crystal & symmetry & system & expt. & functional & remark & result \\
\hline
AuGaSe2 & C2/m & - & - & PET-MAD-S 1.6 (machine-learned potential) & doubtful: it relaxed to a cell whose proportions differ from the given one's by over 8% & mean atomic volume 21.1 Å³/atom \\
tetragonal La$_2$Sb & No. 139 & - & volume = 32.32 Å³/atom (diffraction) & DFT (PBE) & - & mean atomic volume 32.9 Å³/atom \\
ε-InSe & - & - & - & PET-OMAD-S+D3(BJ) (machine-learned potential) & - & mean atomic volume 27.3 Å³/atom \\
rhombohedral Nb$_5$Mo$_3$ & No. 155 & - & - & DFT (PBEsol) & - & volumetric mass density 9.170 g cm⁻³; mean nearest-neighbour distance 2.632 Å; unit-cell edge length a 7.357 Å; cell length c 8.719 Å; average distance from the Nb site to its first coordination shell 2.950 Å \\
Ti3VC2N2 & Cm & -2.4% biaxial strain in the (001) plane & - & DFT (PBEsol) & - & density of states within about 0.2 eV of the Fermi energy 0.404 states/eV per atom; strain energy E$_s$ 23.41 meV per atom; half-trace of the in-plane stress tensor (compression negative) -17.23 GPa \\
In5BN3P3 & Cm & - & - & DFT (PBE) & - & mean atomic volume 19.0 Å³/atom \\
cubic Cd$_3$Sb$_2$ & No. 224 & - & Cd3Sb2 (monoclinic): density = 7.07 g/cm³ & DFT (PBEsol) & - & unit-cell edge length a 6.705 Å; volumetric mass density 6.399 g cm⁻³; mean nearest-neighbour distance 2.903 Å \\
hexagonal Ta$_2$AsP & No. 187 & uniaxial strain ε = +1% along [11$\bar{2}$0] & - & DFT (PBEsol) & - & calculated energy gap 0.00 eV \\
orthorhombic SiGe & No. 51 & uniaxial strain ε = +3.6% along [001] & - & DFT (PBEsol) & - & strain energy E$_s$ 9.326 meV per atom; uniaxial stress (+ tensile, − compressive) 3.945 GPa \\
cubic PbTiO$_3$ & - & - & a = 3.964 Å (cubic perovskite, cubic phase); PbTiO3 (P4mm): density = 7.78 g/cm³ (ceramic) & DFT (PBEsol) & - & unit-cell edge length a 3.921 Å; volumetric mass density 8.346 g cm⁻³; mean nearest-neighbour distance 2.123 Å \\
rhombohedral LaBiAl$_2$O$_6$ & No. 146 & - & - & DFT (PBEsol) & - & hole eff. mass (directional harmonic avg.) 2.442 m₀ \\
MoS$_2$ & - & freestanding sheet & - & DFT-LDA & - & ionization potential (IP) 6.04 eV \\
Hf2TiN3 & Immm & +1.6% biaxial strain in the (001) plane & - & DFT (PBE) & - & unit-cell edge length a 3.208 Å; b 4.525 Å; cell length c 9.352 Å; volumetric mass density 10.93 g cm⁻³; mean nearest-neighbour distance 2.228 Å; shortest Hf–X distance (X in the first shell) 2.225 Å \\
C54 TiSi2 & Fddd & -1% uniaxial strain along [001] & - & DFT (PBEsol) & - & longest Ti bond length in the first coordination shell 2.753 Å; mean strain normal to the load axis 0.150 % \\
tetragonal MoFe$_2$Al & No. 139 & - & - & EAM (force field) & doubtful & bulk elastic modulus 147 GPa \\
orthorhombic Ge$_2$NCl & No. 31 & - & - & DFT (PBE) & - & conduction-band effective mass 0.44 m₀ \\
hcp Ni & P63/mmc & - & Ni (fcc, Fm-3m): saturation moment per atom = 0.616 μB (ground state, T = 0) & WC & - & magnetic moment 0.65 Bohr magnetons per atom \\
rhombohedral HfZrS$_4$ & No. 166 & - & - & DFT (PBEsol) & - & E$_{form}$ -1.36 eV per atom \\
C15 ZrZn$_2$ & No. 227 & - & - & optB88-vdW & - & electronic density of states at the Fermi level N(E$_F$) 1.586 states/eV per atom \\
trigonal ScCu$_2$InO$_4$ & No. 164 & ε$_{biax}$ = -3% in the (0001) plane, all other strains zero & - & DFT (PBE) & - & mean nearest-neighbour distance 1.903 Å; shortest Cu–X distance (X in the first shell) 1.820 Å; longest Cu bond length in the first coordination shell 1.837 Å \\
tetragonal BaSrNiAsO$_6$ & No. 129 & - & - & DFT (PBEsol) & - & relative energy E$_{rel}$ (reference: F$\bar{4}$3m ordering) -11.04 meV per atom \\
orthorhombic KCoO$_2$ & No. 67 & - & - & DFT (PBEsol) & doubtful & hole eff. mass (directional harmonic avg.) 1.025 m₀ \\
ZrO2 & P42/nmc & -3% biaxial strain in the (001) plane & - & rigid-ion Morse (force field) & doubtful & strain energy E$_s$ 49.51 meV per atom; half-trace of the in-plane stress tensor (compression negative) -25.26 GPa \\
rhombohedral ScIn$_3$O$_6$ & No. 146 & - & - & WC & doubtful: it includes the strain energy of another functional's geometry & E$_{form}$ -2.07 eV per atom \\